Calculated properties

BaGe<sub>2</sub>P<sub>2</sub> (P4<sub>2</sub>mc, no. 105) by HSE06 hybrid DFT => calculated energy gap 1.25 eV
LuOBr (P213) by HSEsol => calculated energy gap 6.15 eV
BaAc2Th2O8 (R-3m) by HSE06 hybrid DFT => calculated energy gap 4.37 eV
K<sub>2</sub>CuSb (Cmcm, no. 63) by DFT (PBE) => calculated energy gap 1.11 eV
BaPb<sub>2</sub>F<sub>6</sub> (P321, no. 150) by PBE0 => calculated energy gap 5.30 eV
Li<sub>3</sub>BO<sub>3</sub> (R3, no. 146) by HSE06 hybrid DFT => calculated energy gap 6.90 eV
Cu<sub>2</sub>GeS<sub>3</sub> (P3<sub>1</sub>, no. 144) by HSE06 hybrid DFT => calculated energy gap 1.06 eV; vs experiment: Cu2GeS3 (Cc): band gap 1.65 eV (powder, 295 K, quantum-efficiency edge)
Li<sub>7</sub>Ag (Cmmm, no. 65) by r2SCAN meta-GGA => calculated energy gap 0.00 eV